Computed values

Q: What does Stillinger-Weber (force field) give for Hg3ZnSTe3 [R3m] (+1.8% shear strain between [11-20] and [0001])?
A: The energy difference ΔE with respect to the unstrained lattice is 0.444 meV per atom and the τ_shear is 0.265 GPa.

Task: estimate the LAK result for NdGaO3 [Pnma] (+3% biaxial strain in the (001) plane, other dimensions held).
Answer: maximum local spin moment 2.731 μB
In the lab, NdGaO3 (Pnma) shows an ordered moment of 1.1 μB (for Nd, roughly, below about 1 K, by neutron diffraction, on a powder).

Task: estimate the r2SCAN result for BaCa2CuSi2O8 [No. 164].
Answer: heat of formation -2.87 eV per atom

Task: estimate the r2SCAN result for ordered Cd0.2Hg0.4Zn0.4Se [No. 160].
Answer: c33 101.7 GPa, c44 15.15 GPa, ν (Hill average) 0.352, polycrystalline longitudinal sound velocity 3.474 km s⁻¹, transverse acoustic velocity vT in polycrystalline form 1.658 km s⁻¹ and Debye temperature from elastic wave velocities 186.1 K